Computed values

## MnZnS2 (Cm), +1.5% biaxial strain in the (010) plane
GGA-PBEsol results
length of lattice vector a: 6.585 Å
b: 3.762 Å
cell parameter along the c axis: 6.770 Å
density ρ: 3.858 g/cm³
mean nearest-neighbour (NN) spacing: 2.320 Å
smallest first-neighbour distance of manganese: 2.313 Å

## hexagonal ZnTiO3, +2.4% [11-20] uniaxial strain, lateral dimensions fixed
vdW-DF results
theoretical band-gap energy: 3.0 eV
observed: unstrained ZnTiO3 (R-3): band gap 3.06 eV

## In2PAs (#31), uniaxial strain ∥ [100]: +0.5%
DFT-LDA results
theoretical band-gap energy: 0.0 eV

## Cu2CoF6 (#164)
PBE+U results
length of lattice vector a: 9.240 Å
cell parameter along the c axis: 4.444 Å

## Mn2RhCo (#225)
GGA-PBEsol results
theoretical band-gap energy: 0.0 eV

## TaNbP2 (#44)
SevenNet-0+D3(BJ) (machine-learned potential) results
E_f: -1.0 eV per atom

## InGa2P2As (#44)
LAK results
remark: doubtful: it includes the strain energy of another functional's geometry
E_f: -0.5 eV per atom

## TiSi (#65), +2% [100] uniaxial strain, lateral dimensions fixed
GGA-PBE results
DOS within ~0.2 eV of E_F: 0.573 states/eV per atom
energy relative to the unstrained structure: 3.453 meV per atom
applied uniaxial stress (σ > 0 for tension): 3.825 GPa

## InSb (#59)
GGA-PBE results
DOS within ~0.2 eV of E_F: 0.440 states/eV per atom
average electron speed at the Fermi level: 10.44 10⁵ m/s

## K3RbCr2O8 (#164)
HSE results
remark: doubtful
theoretical direct band gap: 4.431 eV

## SbI3 (#162)
PBE+D3(BJ) results
elastic stiffness coefficient c33: 17.33 GPa
elastic stiffness coefficient c44: 4.01 GPa
ν_H: 0.264

## TiMoN (#156)
WC results
remark: doubtful: it includes the strain energy of another functional's geometry
E_f: -1.0 eV per atom

## SnSiO4 (#4), ε_biax = -1.5% in the (010) plane, all other strains zero
GLLB-SC results
theoretical direct band gap: 5.255 eV

## SiGe3 (#115), ε_biax = +3.6% in the (001) plane
Tersoff (force field) results
atomic volume: 23 Å³ per atom

## LiAgFeNi3O8 (R3m)
GGA-PBEsol results
length of lattice vector a: 5.839 Å
cell parameter along the c axis: 14.07 Å
density ρ: 5.692 g/cm³
mean nearest-neighbour (NN) spacing: 1.917 Å

## FeCoPtNi (#47), ε_biax = -2.4% in the (010) plane
DFT-LDA results
DOS within ~0.2 eV of E_F: 0.752 states/eV per atom
average electron speed at the Fermi level: 3.724 10⁵ m/s
spin polarisation near the Fermi level: -32.92 %
highest spin magnetic moment among all atomic sites: 2.770 Bohr magnetons

## KNa5NiO4 (#9)
PBE+U results
E_f: -1.3 eV per atom

## MgScLuO4 (I4mm)
SevenNet-l3i5 (machine-learned potential) results
atomic volume: 12 Å³ per atom

## BaMnSb2 (#139), uniaxial strain ∥ [110]: -1.5%
GGA-PBE results
atomic volume: 30 Å³ per atom
observed: unstrained BaMnSb2 (I4/mmm): volume 31.22 Å³/atom (diffraction)

## RuMoSi4 (#123)
GGA-PBEsol results
E_f: -0.3 eV per atom

## GaAlPSb (#160)
GGA-PBEsol results
hole effective mass m_h* harmonically averaged over directions: 0.147 m_e

## La2LuAlO6 (#12), uniaxial strain ∥ [001]: -1.6%
HSE06@PBE results
theoretical direct band gap: 6.245 eV

## ThZnSe3 (Cmcm)
r²SCAN results
electron effective mass: 0.29 m_e

## Rb2ScAgCl6 (#123), +3% [110] uniaxial strain, lateral dimensions fixed
GGA-PBE results
hole effective mass m_h* harmonically averaged over directions: 0.840 m_e